Calculated properties

Task: estimate the r2SCAN+SOC result for a (110)-oriented intermetallic MgAu7Al2 surface [I4/mmm] (8.5 Å slab).
Answer: density of states within about 0.2 eV of the Fermi level 0.283 states/eV per atom

Q: What does vdW-DF2 give for the (110) facet of CaIrP (calcium iridium phosphide) [I41md] (11.7 Å slab) (remark: doubtful: it includes the strain energy of another functional's geometry)?
A: The surface energy is 0.89 J/m².

Q: What does GGA-PBEsol give for intermetallic AgCuAl4 [P3m1]?
A: The elastic constant C44 is 51.49 GPa, the Poisson's ratio (Hill average) is 0.302, the longitudinal speed of sound in a polycrystal is 5.620 km/s, the transverse speed of sound in a polycrystal is 2.990 km/s and the elastic Debye temperature is 400.1 K.

Task: estimate the r²SCAN result for the neutral point defect Ti_{Zn} (next to 1 Ti, 6 Zn and 7 Zr) in intermetallic Zr5TiZn6 [Cmmm] (supercell of 36 atoms) (remark: doubtful: the result may have an error that comes from the set-up or the analysis).
Answer: mean outward shift of the defect site's first shell of neighbours -0.019 Å

Q: What does HSE give for the point defect K_{Na} (site 1 of 2) in Na4AgI5 (sodium silver iodide) [R-3m] (1 of 16 replaced)?
A: The calculated widest gap near the Fermi level is 3.700 eV and the calculated gap between filled and empty levels is 3.700 eV.

Q: What does HSE06+D3 give for Ga2Te5 [Cmc21]?
A: The calculated smallest direct gap is 1.462 eV.
Measurements on Ga2Te5 (I4/m) find a smallest direct gap of 1.36 eV (film, optical absorption corrected for scattering).

Task: estimate the LDA result for the point defect Cr_{Cu} (site 1 of 2) in monoclinic Cu2SiS3 (25% Cr doping).
Answer: net spin moment of the cell 5 μB and largest spin moment on one atom 3.606 μB

Task: estimate the optB88-vdW result for Ca2BiSb (calcium bismuth antimonide) [R3m].
Answer: density of states within about 0.4 eV of the Fermi level 0.218 states/eV per atom